DFT results

When Co₂FeSi (Fm3̄m, no. 225) (uniaxial [111] strain of +3%) is calculated with DFT-LDA, the magnetic moment per atom is 1.22 μB per atom. In the lab, unstrained Co2FeSi (full Heusler L21, Fm-3m) shows a saturation moment per atom of 1.488 μB.